Relaxed structures from a DFT study of Mo on Pb's site in PbTiO3 (P4mm)

They can include metastable forms and reference structures, such as a clean host or a free molecule. Learned potentials proposed many of the starting structures, and made any amorphous part.

A periodic cell (MoO36Pb11Ti12), relaxed in r2SCAN with forces of up to 0.16 eV/Å left:
60
Lattice="7.6846 -3.8423 4.4826 3.8423 7.6846 -4.4826 -3.8423 7.6846 4.4826" pbc="T T T"
Mo 4.106 7.965 -3.528
O 3.911 5.971 -2.873
Ti 5.824 5.679 -2.369
O 5.763 5.751 -0.609
O 1.95 5.898 -0.645
O 1.849 9.624 -0.609
O 1.502 1.498 -0.409
Pb 7.741 3.833 0.028
Pb 3.858 7.733 0.047
Pb 7.639 7.75 0.026
Pb 3.871 3.89 0.076
Pb -0.038 7.707 0.118
Pb -0.057 11.467 0.144
Pb 3.887 11.459 0.072
O 3.867 1.93 1.571
O 1.935 3.88 1.558
O 5.758 3.858 1.595
O 9.806 3.936 1.571
O 7.683 5.729 1.617
O 3.849 5.771 1.632
O 2.114 -0.1 1.657
O 5.799 -0.02 1.658
O 7.744 2.01 1.661
O -0.101 2.158 1.654
O -0.039 5.774 1.661
O 1.91 7.689 1.683
O 5.783 7.692 1.656
O 3.835 9.617 1.709
O 1.857 11.49 1.711
O -0.065 9.55 1.862
Ti 1.88 1.893 2.02
Ti 5.737 1.938 2.029
Ti 9.614 1.92 2.087
Ti 1.918 5.738 2.073
Ti 5.763 5.771 2.071
Ti 9.53 5.834 2.108
Ti 1.904 9.565 2.178
Ti 5.775 9.601 2.177
O 1.887 1.907 3.83
O 5.723 1.949 3.795
O 1.921 5.711 3.836
O 5.806 5.797 3.831
O 5.805 -1.885 3.903
O -1.898 5.727 3.932
O 5.749 9.516 3.93
O 2.003 9.569 3.938
Pb 7.594 0.106 4.514
Pb 3.791 3.777 4.537
Pb 0.105 7.595 4.535
Pb 3.885 7.653 4.569
O 5.675 0.059 6.131
O 3.82 1.932 6.145
O 3.876 5.769 6.131
O 1.947 3.826 6.168
O 5.722 3.84 6.152
O 0.051 5.684 6.17
O 5.804 7.692 6.323
Ti 1.959 5.734 6.642
Ti 5.719 1.923 6.67
Ti 5.659 5.627 6.784

A periodic cell (MoO36Pb11Ti12, charge +1, atomic moments summing to 0.9 μB), relaxed in r2SCAN with forces of up to 0.22 eV/Å left:
60
Lattice="7.6846 -3.8423 4.4826 3.8423 7.6846 -4.4826 -3.8423 7.6846 4.4826" pbc="T T T"
Mo 4.111 7.966 -3.666
O 3.911 6.005 -2.906
Ti 5.821 5.681 -2.362
O 1.953 5.893 -0.657
O 5.744 5.725 -0.603
O 1.818 9.616 -0.595
O 1.414 1.406 -0.467
Pb 7.747 3.838 0.019
Pb 7.639 7.739 0.034
Pb 3.88 3.906 0.067
Pb -0.026 7.697 0.09
Pb 3.823 7.711 0.108
Pb -0.059 11.475 0.119
Pb 3.872 11.465 0.088
O 9.84 3.938 1.549
O 3.861 1.933 1.591
O 1.93 3.869 1.58
O 5.756 3.859 1.608
O 7.69 5.725 1.621
O 3.84 5.771 1.645
O 5.779 7.689 1.647
O 2.031 -0.06 1.72
O 5.809 -0.017 1.658
O 7.745 2.014 1.656
O -0.064 2.051 1.719
O -0.035 5.779 1.665
O 1.913 7.686 1.688
O 3.829 9.618 1.703
O 1.845 11.5 1.717
O -0.072 9.547 1.857
Ti 5.751 1.935 2.041
Ti 1.928 1.936 2.059
Ti 9.621 1.924 2.074
Ti 1.9 5.741 2.096
Ti 5.761 5.77 2.082
Ti 9.521 5.837 2.124
Ti 1.893 9.57 2.183
Ti 5.778 9.602 2.172
O 1.918 1.93 3.842
O 5.751 1.918 3.805
O 5.821 5.801 3.841
O 5.875 -1.905 3.903
O 1.895 5.725 3.857
O -1.911 5.801 3.938
O 5.748 9.519 3.923
O 1.987 9.576 3.941
Pb 7.591 0.11 4.52
Pb 3.801 3.787 4.526
Pb 0.106 7.591 4.549
Pb 3.894 7.673 4.546
O 3.831 1.917 6.138
O 5.724 3.838 6.116
O 3.877 5.769 6.094
O 5.725 0.046 6.157
O 1.941 3.828 6.157
O 0.042 5.717 6.195
O 5.808 7.689 6.312
Ti 1.971 5.736 6.641
Ti 5.724 1.934 6.677
Ti 5.652 5.617 6.732

A periodic cell (MoO69Pb22Ti23), relaxed in r2SCAN:
115
Lattice="-11.5269 3.8423 0 0 -11.5269 4.4826 -3.8423 7.6846 8.9651" pbc="T T T"
Mo -11.231 4.127 0.99
O -1.693 0.088 1.596
O -11.431 2.138 1.596
O -3.788 -1.86 1.688
O -9.644 -0.022 1.685
O -5.738 -0.021 1.666
O -7.634 1.835 1.685
O -3.834 1.861 1.676
O -9.38 3.744 1.68
Ti -5.752 -1.905 2.142
Ti -1.888 -1.9 2.059
Ti -9.53 1.84 2.141
Ti -9.613 -1.957 2.186
Ti -5.747 1.896 2.15
Ti -1.978 1.994 2.152
O -1.857 -1.865 3.812
O -5.688 -5.764 3.932
O -1.922 -5.747 3.881
O -9.619 -1.865 3.939
O -5.744 -1.894 3.897
O -9.596 1.89 3.9
O -5.744 1.903 3.907
O -1.932 1.932 3.91
O -9.659 5.698 3.901
O -10.006 -6.173 4.101
Pb -7.59 -7.729 4.555
Pb -3.836 -7.646 4.571
Pb -7.662 -3.799 4.64
Pb -3.83 -3.816 4.59
Pb -11.563 -3.74 4.564
Pb -11.513 0.033 4.616
Pb -7.681 0.015 4.634
Pb -3.834 0.009 4.613
Pb -11.486 3.874 4.556
Pb -7.693 3.861 4.608
Pb -3.85 3.852 4.63
O -7.65 -5.752 6.104
O -9.583 -3.809 6.135
O -5.734 -7.71 6.168
O -1.998 -7.632 6.179
O -3.848 -5.714 6.157
O -11.613 -5.544 6.162
O -5.761 -3.815 6.155
O -1.92 -3.814 6.168
O -11.545 -1.912 6.186
O -7.67 -1.901 6.182
O -3.828 -1.908 6.176
O -9.607 0.006 6.206
O -5.746 0.013 6.201
O -11.517 1.925 6.198
O -7.683 1.919 6.223
O -3.837 1.933 6.202
O -13.448 3.849 6.187
O -9.592 3.832 6.2
O -5.766 3.844 6.19
O -11.527 5.767 6.202
O -7.686 5.758 6.186
O -13.444 7.681 6.218
Ti -9.637 -5.804 6.578
Ti -5.775 -5.76 6.595
Ti -1.938 -5.723 6.645
Ti -9.612 -1.934 6.636
Ti -5.746 -1.905 6.643
Ti -9.61 5.742 6.644
Ti -1.903 -1.9 6.65
Ti -9.612 1.92 6.673
Ti -5.76 1.929 6.66
Ti -13.44 5.747 6.657
Ti -5.756 5.768 6.679
O -5.776 -5.757 8.357
O -13.464 -1.886 8.402
O -9.616 -1.939 8.399
O -5.744 -1.922 8.399
O -13.433 1.929 8.405
O -9.634 1.931 8.437
O -5.744 1.944 8.421
O -13.442 5.722 8.421
O -5.801 5.719 8.425
O -9.591 5.753 8.406
O -13.405 9.583 8.417
Pb -3.809 3.85 9.021
Pb -7.647 7.696 9.009
Pb -11.516 -3.859 9.088
Pb -7.697 -3.882 9.069
Pb -3.872 -3.873 9.087
Pb -11.542 0.005 9.13
Pb -7.677 -0.009 9.102
Pb -3.823 -0.029 9.122
Pb -7.688 3.845 9.068
Pb -11.499 7.63 9.057
Pb -11.583 3.772 9.2
O -5.66 3.888 10.65
O -3.847 -5.776 10.679
O -9.607 -3.854 10.657
O -5.779 -3.855 10.668
O -11.528 -1.905 10.672
O -7.68 -1.93 10.66
O -3.84 -1.939 10.661
O -13.465 -0.004 10.669
O -9.582 0.008 10.682
O -5.758 -0.002 10.666
O -3.829 1.904 10.661
O -7.665 1.953 10.66
O -9.587 3.846 10.687
O -11.534 5.762 10.69
O -13.47 3.783 10.845
O -11.574 1.892 10.853
Ti -9.598 -1.934 11.1
Ti -5.765 -1.94 11.138
Ti -9.607 1.929 11.143
Ti -5.748 1.931 11.086
Ti -13.454 -1.936 11.157
Ti -13.557 1.797 11.293
O -9.588 -1.957 12.859
O -5.772 -1.891 12.881

A periodic cell (MoO69Pb22Ti23, charge +1, atomic moments summing to 0.9 μB), relaxed in r2SCAN with forces of up to 0.10 eV/Å left:
115
Lattice="-11.5269 3.8423 0 0 -11.5269 4.4826 -3.8423 7.6846 8.9651" pbc="T T T"
Mo -11.236 4.122 0.802
O -5.763 -0.014 1.65
O -1.67 0.081 1.563
O -11.439 2.162 1.559
O -3.79 -1.845 1.677
O -9.657 -0.015 1.669
O -3.829 1.85 1.664
O -7.658 1.879 1.671
O -9.491 3.785 1.737
Ti -1.883 -1.894 2.045
Ti -5.756 -1.909 2.122
Ti -9.541 1.837 2.132
Ti -5.751 1.895 2.129
Ti -1.983 1.983 2.148
Ti -9.622 -1.97 2.155
O -1.855 -1.862 3.8
O -5.697 -5.787 3.921
O -1.894 -5.77 3.877
O -9.63 -1.886 3.909
O -5.755 -1.906 3.879
O -9.6 1.864 3.89
O -5.749 1.905 3.885
O -1.961 1.93 3.906
O -9.616 5.739 3.888
O -10.089 -6.259 4.011
Pb -7.595 -7.741 4.55
Pb -3.835 -7.652 4.553
Pb -7.639 -3.782 4.596
Pb -3.818 -3.815 4.573
Pb -11.566 -3.75 4.557
Pb -11.509 0.027 4.594
Pb -7.683 0.015 4.611
Pb -3.838 0.006 4.598
Pb -11.518 3.843 4.617
Pb -3.853 3.84 4.617
Pb -7.689 3.852 4.604
O -5.729 -7.713 6.14
O -7.664 -5.76 6.087
O -3.836 -5.742 6.136
O -9.583 -3.832 6.115
O -5.755 -3.827 6.128
O -1.952 -7.662 6.159
O -11.572 -5.658 6.223
O -1.915 -3.823 6.163
O -11.533 -1.924 6.167
O -7.675 -1.919 6.154
O -3.827 -1.914 6.167
O -9.606 0 6.197
O -5.754 0.008 6.186
O -11.518 1.929 6.181
O -7.684 1.919 6.206
O -3.839 1.922 6.199
O -13.441 3.843 6.173
O -9.599 3.834 6.188
O -5.766 3.839 6.18
O -11.529 5.76 6.19
O -7.688 5.758 6.184
O -13.447 7.686 6.234
Ti -9.587 -5.756 6.596
Ti -5.765 -5.765 6.568
Ti -1.925 -5.733 6.623
Ti -9.605 -1.93 6.621
Ti -5.751 -1.909 6.622
Ti -1.909 -1.911 6.645
Ti -9.608 5.747 6.641
Ti -9.603 1.916 6.661
Ti -5.762 1.923 6.65
Ti -13.447 5.751 6.653
Ti -5.758 5.764 6.664
O -5.774 -5.764 8.327
O -13.454 -1.909 8.377
O -9.61 -1.945 8.382
O -5.759 -1.928 8.377
O -13.423 1.928 8.398
O -9.625 1.929 8.423
O -5.754 1.936 8.412
O -13.439 5.715 8.414
O -5.789 5.732 8.412
O -9.598 5.759 8.403
O -13.47 9.692 8.404
Pb -3.891 -3.898 9.028
Pb -3.825 3.851 9.008
Pb -11.505 7.623 9.047
Pb -7.645 7.68 8.996
Pb -7.693 -3.866 9.071
Pb -11.526 -3.849 9.096
Pb -11.527 -0.01 9.095
Pb -7.674 -0.014 9.102
Pb -3.839 -0.025 9.082
Pb -7.687 3.837 9.068
Pb -11.579 3.771 9.171
O -3.851 -5.774 10.649
O -5.771 -3.861 10.64
O -3.841 -1.947 10.591
O -13.468 -0.009 10.597
O -3.834 1.9 10.636
O -5.658 3.888 10.646
O -9.614 -3.852 10.663
O -11.535 -1.903 10.672
O -7.675 -1.937 10.687
O -9.584 0.002 10.671
O -5.751 -0.013 10.666
O -7.664 1.947 10.661
O -9.59 3.844 10.681
O -11.539 5.763 10.67
O -11.577 1.884 10.828
O -13.473 3.774 10.812
Ti -5.748 -1.954 11.124
Ti -13.47 -1.922 11.138
Ti -9.603 -1.931 11.105
Ti -9.611 1.919 11.131
Ti -5.744 1.923 11.08
Ti -13.565 1.782 11.202
O -5.664 -1.957 12.871
O -9.613 -1.933 12.865

A periodic cell (MoO36Pb11Ti12), relaxed in r2SCAN with forces of up to 0.17 eV/Å left:
60
Lattice="7.6846 -3.8423 4.4826 3.8423 7.6846 -4.4826 -3.8423 7.6846 4.4826" pbc="T T T"
Mo 3.57 7.421 -3.517
O 3.943 5.57 -2.861
Ti 5.833 5.708 -2.365
O 2.005 1.99 -0.593
O 2.008 5.823 -0.619
O 5.754 5.82 -0.6
O 1.977 9.64 -0.645
Pb 3.799 3.894 0.027
Pb 7.585 3.882 0.061
Pb 0.019 7.672 0.063
Pb 3.846 7.716 0.096
Pb 7.628 7.759 0.093
Pb 0.036 11.413 0.058
Pb 3.889 11.475 0.102
O 1.706 -0.08 1.541
O -0.071 1.721 1.526
O 7.655 1.906 1.632
O 1.844 3.812 1.634
O 9.387 3.943 1.642
O 0.013 5.78 1.612
O 5.776 -0.024 1.663
O 3.794 1.824 1.66
O 5.73 3.859 1.661
O 3.832 5.754 1.676
O 7.635 5.846 1.677
O 1.937 7.697 1.691
O 0.042 9.601 1.668
O 1.981 11.489 1.713
O 5.771 7.762 1.849
O 3.908 9.636 1.858
Ti 1.915 1.92 1.998
Ti 5.773 1.925 2.072
Ti 9.645 1.966 2.056
Ti 1.913 5.773 2.09
Ti 5.74 5.799 2.149
Ti 9.555 5.838 2.071
Ti 1.958 9.59 2.187
Ti 5.852 9.7 2.312
O 1.866 1.876 3.753
O 5.787 1.926 3.838
O 1.903 5.756 3.848
O 5.731 -1.905 3.917
O -1.836 5.69 3.869
O 5.756 5.718 3.905
O 1.867 9.579 3.946
O 6.111 9.97 4.088
Pb 7.672 0.039 4.453
Pb -0.001 7.66 4.507
Pb 3.877 3.86 4.58
Pb 3.828 7.641 4.617
O 5.806 0.025 6.094
O 1.936 3.843 6.149
O 5.79 3.846 6.146
O 5.758 7.656 6.113
O 3.849 1.932 6.152
O 0.012 5.787 6.168
O 3.848 5.752 6.155
Ti 5.788 1.946 6.614
Ti 5.787 5.776 6.623
Ti 1.945 5.762 6.658

A periodic cell (MoO36Pb11Ti12), relaxed in r2SCAN with forces of up to 0.15 eV/Å left:
60
Lattice="7.6846 -3.8423 4.4826 3.8423 7.6846 -4.4826 -3.8423 7.6846 4.4826" pbc="T T T"
Mo 4.053 7.47 -3.502
O 3.72 5.605 -2.801
Ti 5.703 5.834 -2.44
O 1.799 5.815 -0.597
O 5.709 5.864 -0.63
O 1.887 9.525 -0.622
O 1.841 1.922 -0.522
Pb 7.674 3.904 -0.012
Pb 3.852 3.951 0.029
Pb -0.072 7.691 0.148
Pb 3.833 7.699 0.063
Pb 7.631 7.711 0.077
Pb 3.856 11.535 0.158
O 0.016 1.761 1.628
O 3.848 2.038 1.632
O 7.659 2.022 1.613
O 9.78 3.814 1.588
O 5.746 3.9 1.585
O 1.899 11.515 1.626
O 2.082 0.122 1.653
O 5.761 0.054 1.658
O 1.824 3.9 1.662
O 7.702 5.717 1.66
O 3.8 5.775 1.665
O 1.87 7.709 1.698
O 5.778 7.693 1.684
O -0.069 9.611 1.722
O 3.833 9.604 1.699
O -0.104 5.827 1.848
Ti 9.495 1.897 2.122
Ti 1.955 2.031 2.093
Ti 5.739 1.986 2.077
Ti 1.855 5.811 2.14
Ti 5.723 5.779 2.093
Ti 9.571 5.798 2.111
Ti 1.896 9.643 2.122
Ti 5.752 9.626 2.178
O 5.764 1.968 3.834
O 5.699 -1.8 3.909
O 1.941 1.959 3.856
O 1.941 5.786 3.896
O 5.729 5.751 3.855
O 5.765 9.59 3.925
O 1.9 9.669 3.886
O -2.253 6.082 4.116
Pb 0.063 7.747 4.533
Pb 7.577 0.056 4.598
Pb 3.809 3.865 4.598
Pb 7.603 7.603 4.57
Pb 3.807 7.663 4.56
O 0.014 5.776 6.113
O 3.794 5.773 6.145
O 3.835 1.911 6.175
O 1.89 3.845 6.179
O 5.692 3.852 6.209
O 5.651 7.667 6.196
O 5.786 0.031 6.328
Ti 1.894 5.8 6.638
Ti 5.682 5.765 6.701
Ti 5.644 2.029 6.808

A periodic cell (MoO36Pb11Ti12, charge +1, net moment 1 μB), relaxed in HSE06:
60
Lattice="7.6846 -3.8423 4.4826 3.8423 7.6846 -4.4826 -3.8423 7.6846 4.4826" pbc="T T T"
Mo 4.105 7.955 -3.679
O 3.91 6.005 -2.902
Ti 5.816 5.686 -2.35
O 1.941 5.882 -0.683
O 5.757 5.722 -0.63
O 1.819 9.62 -0.625
O 1.441 1.433 -0.482
Pb 7.747 3.837 0.053
Pb 3.881 3.9 0.11
Pb -0.025 7.709 0.137
Pb 3.818 7.707 0.134
Pb 7.636 7.735 0.071
Pb 3.87 11.468 0.121
Pb -0.064 11.483 0.162
O 9.845 3.935 1.55
O 3.862 1.927 1.599
O 7.749 2.012 1.649
O 1.928 3.867 1.593
O 5.755 3.855 1.61
O 7.695 5.72 1.624
O 3.841 5.773 1.642
O 5.776 7.685 1.637
O 2.012 -0.054 1.725
O 5.811 -0.014 1.651
O -0.056 2.024 1.724
O -0.032 5.781 1.667
O 1.914 7.691 1.687
O 3.826 9.621 1.689
O 1.844 11.506 1.708
O -0.081 9.549 1.858
Ti 1.921 1.927 2.057
Ti 5.759 1.936 2.055
Ti 9.624 1.927 2.088
Ti 1.904 5.746 2.106
Ti 5.764 5.767 2.089
Ti 9.526 5.828 2.132
Ti 1.887 9.576 2.185
Ti 5.774 9.6 2.16
O 1.917 1.927 3.803
O 5.76 1.925 3.779
O 1.912 5.734 3.829
O 5.806 5.789 3.808
O 5.885 -1.929 3.854
O -1.946 5.817 3.889
O 5.761 9.538 3.871
O 1.979 9.577 3.903
Pb 3.805 3.793 4.547
Pb 7.605 0.103 4.565
Pb 0.097 7.605 4.587
Pb 3.898 7.675 4.593
O 3.829 1.915 6.124
O 1.94 3.828 6.141
O 5.718 3.841 6.13
O 3.883 5.765 6.106
O 5.731 0.033 6.155
O 0.035 5.725 6.187
O 5.806 7.691 6.304
Ti 1.968 5.735 6.63
Ti 5.721 1.928 6.664
Ti 5.652 5.613 6.745

A periodic cell (MoO36Pb11Ti12), relaxed in HSE06 with forces of up to 0.14 eV/Å left:
60
Lattice="7.6846 -3.8423 4.4826 3.8423 7.6846 -4.4826 -3.8423 7.6846 4.4826" pbc="T T T"
Mo 4.102 7.957 -3.519
O 3.91 5.97 -2.86
Ti 5.827 5.683 -2.363
O 1.936 5.891 -0.67
O 5.784 5.75 -0.642
O 1.845 9.634 -0.639
O 1.539 1.535 -0.427
Pb 7.74 3.839 0.057
Pb 3.859 3.877 0.119
Pb 3.852 7.731 0.065
Pb 7.634 7.751 0.053
Pb 3.891 11.46 0.101
Pb -0.037 7.713 0.165
Pb -0.051 11.479 0.181
O 2.105 -0.104 1.647
O 3.872 1.926 1.576
O -0.106 2.135 1.643
O 1.928 3.883 1.568
O 5.759 3.858 1.596
O 9.81 3.937 1.586
O 7.684 5.729 1.62
O 3.85 5.77 1.629
O 5.779 7.688 1.639
O 5.808 -0.015 1.65
O 7.746 2.004 1.655
O -0.034 5.78 1.663
O 1.905 7.693 1.68
O 3.833 9.619 1.688
O 1.859 11.493 1.704
O -0.073 9.555 1.858
Ti 1.858 1.87 2.009
Ti 5.737 1.942 2.047
Ti 9.613 1.925 2.105
Ti 1.922 5.741 2.088
Ti 5.761 5.773 2.083
Ti 9.527 5.836 2.113
Ti 1.905 9.566 2.182
Ti 5.771 9.594 2.167
O 1.87 1.889 3.789
O 5.721 1.957 3.772
O 1.946 5.717 3.814
O 5.796 5.79 3.803
O 5.794 -1.889 3.857
O -1.909 5.722 3.889
O 5.752 9.52 3.88
O 2.002 9.572 3.901
Pb 7.61 0.103 4.548
Pb 3.795 3.782 4.567
Pb 0.097 7.61 4.567
Pb 3.892 7.656 4.616
O 5.687 0.053 6.126
O 3.82 1.924 6.132
O 1.943 3.822 6.152
O 5.721 3.843 6.174
O 0.051 5.691 6.158
O 3.882 5.765 6.15
O 5.803 7.691 6.319
Ti 1.955 5.735 6.638
Ti 5.722 1.916 6.668
Ti 5.66 5.622 6.798

A periodic cell (MoO36Pb11Ti12), relaxed in DD-RSH-CAM with forces of up to 0.24 eV/Å left:
60
Lattice="7.6846 -3.8423 4.4826 3.8423 7.6846 -4.4826 -3.8423 7.6846 4.4826" pbc="T T T"
Mo 4.086 7.938 -3.513
O 3.905 5.954 -2.85
Ti 5.826 5.687 -2.366
O 5.789 5.747 -0.657
O 1.932 5.889 -0.683
O 1.847 9.635 -0.657
O 1.575 1.566 -0.425
Pb 7.739 3.84 0.071
Pb -0.077 3.949 0.088
Pb 3.857 3.875 0.147
Pb 3.854 7.735 0.087
Pb 7.631 7.753 0.061
Pb 3.888 11.454 0.109
Pb -0.037 7.714 0.181
Pb -0.055 11.477 0.19
O 2.098 -0.1 1.649
O 3.875 1.921 1.57
O -0.1 2.119 1.644
O 1.921 3.884 1.567
O 5.76 3.857 1.592
O 9.797 3.933 1.595
O 7.683 5.736 1.618
O 3.845 5.77 1.622
O 5.779 7.689 1.636
O 5.81 -0.017 1.653
O 7.742 2.002 1.652
O -0.035 5.783 1.669
O 1.907 7.693 1.679
O 3.834 9.616 1.686
O 1.863 11.493 1.703
O -0.068 9.557 1.848
Ti 1.863 1.872 2.006
Ti 5.738 1.942 2.048
Ti 9.611 1.929 2.103
Ti 1.922 5.74 2.091
Ti 5.76 5.773 2.075
Ti 9.528 5.837 2.11
Ti 1.909 9.569 2.178
Ti 5.771 9.595 2.164
O 5.792 -1.898 3.848
O 1.863 1.876 3.764
O 5.726 1.957 3.759
O 1.949 5.718 3.803
O 5.791 5.786 3.78
O -1.92 5.727 3.882
O 5.748 9.526 3.862
O 2.001 9.575 3.883
Pb 3.799 3.786 4.579
Pb 0.104 7.607 4.586
Pb 3.903 7.659 4.636
O 5.696 0.055 6.13
O 3.821 1.924 6.126
O 1.941 3.822 6.144
O 5.722 3.844 6.184
O 0.052 5.693 6.157
O 3.881 5.761 6.163
O 5.799 7.695 6.31
Ti 1.955 5.733 6.64
Ti 5.72 1.92 6.672
Ti 5.664 5.626 6.8

A periodic cell (MoO36Pb11Ti12, charge +1, net moment 3 μB), relaxed in HSE06:
60
Lattice="7.6846 -3.8423 4.4826 3.8423 7.6846 -4.4826 -3.8423 7.6846 4.4826" pbc="T T T"
O 3.829 5.634 -2.74
Ti 5.718 5.764 -2.353
O 1.553 1.627 -0.611
O 1.909 5.814 -0.63
O 5.72 5.778 -0.631
O 1.888 9.606 -0.591
Pb 7.743 3.803 0.084
Pb 3.892 3.91 0.11
Pb 0.001 3.974 0.107
Pb -0.01 7.712 0.145
Pb 3.828 7.703 0.135
Pb 7.66 7.716 0.128
Pb 3.806 11.526 0.16
Pb -0.034 11.556 0.168
Mo -0.004 0.518 0.405
O 1.696 0.021 1.608
O 7.728 2.007 1.641
O 5.721 3.837 1.625
O 9.827 3.881 1.604
O 5.84 -0.024 1.71
O 3.833 1.845 1.677
O -0.005 2.012 1.69
O 1.939 3.844 1.679
O 7.71 5.694 1.671
O -0.013 5.766 1.695
O 3.84 5.773 1.661
O 1.914 7.695 1.703
O 5.809 7.675 1.666
O 3.851 9.601 1.702
O 1.935 11.518 1.692
O -0.048 9.594 1.802
Ti 5.8 1.903 2.088
Ti 9.649 1.92 2.13
Ti 1.987 1.956 2.145
Ti 1.914 5.784 2.149
Ti 5.764 5.752 2.116
Ti 5.78 9.612 2.131
Ti 9.546 5.806 2.178
Ti 1.905 9.604 2.179
O 6.14 -2.216 3.833
O 5.804 1.929 3.807
O 5.772 5.739 3.831
O 5.838 9.647 3.843
O 1.967 1.886 3.86
O -1.99 5.8 3.873
O 1.91 5.793 3.865
O 1.954 9.612 3.899
Pb 3.867 3.811 4.509
Pb -0.006 7.615 4.624
Pb 3.861 7.678 4.59
O 3.841 5.717 6.009
O 3.844 1.918 6.088
O 1.906 3.843 6.082
O 5.743 3.831 6.098
O 5.74 0.004 6.169
O 0.001 5.819 6.216
O 5.688 7.648 6.236
Ti 5.727 1.936 6.645
Ti 2.011 5.691 6.591
Ti 5.7 5.696 6.636

A periodic cell (MoO36Pb11Ti12, net moment 2 μB), relaxed in HSE06 with forces of up to 0.14 eV/Å left:
60
Lattice="7.6846 -3.8423 4.4826 3.8423 7.6846 -4.4826 -3.8423 7.6846 4.4826" pbc="T T T"
Mo 4.061 7.933 -3.574
O 3.882 5.89 -2.906
Ti 5.815 5.692 -2.377
O 5.767 5.72 -0.657
O 1.934 5.869 -0.676
O 1.837 9.625 -0.645
O 1.519 1.491 -0.453
Pb 7.76 3.837 0.052
Pb -0.064 3.919 0.095
Pb 3.891 3.894 0.116
Pb -0.039 7.714 0.148
Pb 3.84 7.724 0.131
Pb 7.638 7.746 0.059
Pb 3.877 11.462 0.105
Pb -0.053 11.51 0.167
O 3.894 1.938 1.584
O 7.738 1.986 1.644
O 1.949 3.907 1.578
O 5.769 3.862 1.605
O 9.773 3.908 1.574
O 7.687 5.741 1.615
O 3.856 5.787 1.623
O 5.778 7.686 1.634
O 2.059 -0.076 1.698
O 5.804 -0.014 1.652
O -0.08 2.113 1.686
O -0.027 5.781 1.669
O 1.92 7.695 1.662
O 3.83 9.608 1.675
O 1.873 11.489 1.681
O -0.069 9.55 1.857
Ti 1.934 1.948 2.094
Ti 5.761 1.938 2.058
Ti 9.608 1.902 2.1
Ti 1.916 5.754 2.097
Ti 5.771 5.769 2.086
Ti 9.535 5.838 2.113
Ti 5.775 9.604 2.143
Ti 1.889 9.579 2.173
O 5.753 1.949 3.782
O 1.948 5.739 3.822
O 5.791 5.779 3.805
O 5.788 -1.891 3.854
O 1.909 1.93 3.868
O -1.911 5.729 3.884
O 5.751 9.537 3.856
O 1.99 9.581 3.889
Pb 3.8 3.795 4.564
Pb 0.061 7.625 4.594
Pb 3.883 7.649 4.604
O 5.693 0.049 6.13
O 3.83 1.927 6.132
O 3.869 5.757 6.137
O 1.936 3.832 6.151
O 5.726 3.839 6.15
O 0.037 5.7 6.155
O 5.782 7.668 6.309
Ti 1.949 5.742 6.633
Ti 5.728 1.921 6.663
Ti 5.656 5.62 6.782

A periodic cell (MoO36Pb11Ti12, charge +1, net moment 1 μB), relaxed in DD-RSH-CAM with forces of up to 0.23 eV/Å left:
60
Lattice="7.6846 -3.8423 4.4826 3.8423 7.6846 -4.4826 -3.8423 7.6846 4.4826" pbc="T T T"
Mo 4.038 7.886 -3.766
O 3.875 5.916 -2.904
Ti 5.78 5.725 -2.354
O 1.932 5.864 -0.689
O 1.851 9.591 -0.652
O 5.736 5.727 -0.645
O 1.48 1.448 -0.516
Pb 7.751 3.839 0.061
Pb -0.056 3.922 0.122
Pb 3.891 3.901 0.129
Pb -0.016 7.713 0.149
Pb 3.81 7.706 0.146
Pb 7.663 7.72 0.109
Pb -0.064 11.492 0.181
Pb 3.844 11.488 0.161
O 9.788 3.896 1.543
O 3.854 1.917 1.633
O 7.735 1.996 1.636
O 5.745 3.849 1.605
O 1.923 3.862 1.639
O 7.707 5.728 1.629
O 3.834 5.769 1.628
O 5.78 7.689 1.626
O 5.804 -0.008 1.654
O 0.009 1.942 1.744
O -0.019 5.779 1.68
O 1.92 7.697 1.683
O 3.828 9.626 1.676
O 1.859 11.518 1.707
O 1.916 0.01 1.751
O -0.073 9.554 1.834
Ti 5.784 1.934 2.066
Ti 9.617 1.92 2.093
Ti 1.973 1.98 2.128
Ti 1.908 5.77 2.122
Ti 5.775 5.768 2.075
Ti 9.568 5.796 2.122
Ti 5.776 9.605 2.132
Ti 1.886 9.589 2.181
O 5.873 -1.963 3.833
O 5.792 1.925 3.772
O 1.984 1.985 3.834
O 1.922 5.763 3.828
O 5.792 5.776 3.775
O 5.771 9.566 3.828
O -1.989 5.831 3.87
O 1.957 9.586 3.884
Pb 3.823 3.818 4.563
Pb 0.075 7.631 4.617
Pb 3.905 7.673 4.617
O 3.843 1.907 6.114
O 1.926 3.841 6.126
O 5.726 3.834 6.133
O 3.872 5.758 6.113
O 5.771 0.012 6.16
O 0.005 5.764 6.182
O 5.781 7.689 6.265
Ti 1.961 5.741 6.621
Ti 5.726 1.928 6.659
Ti 5.655 5.606 6.74
